NiTe2 (Cmcm); HSE12s; computed band-gap energy 0.0 eV; vs lab value: NiTe2 (P-3m1): band gap = 0 eV (a metal, no gap)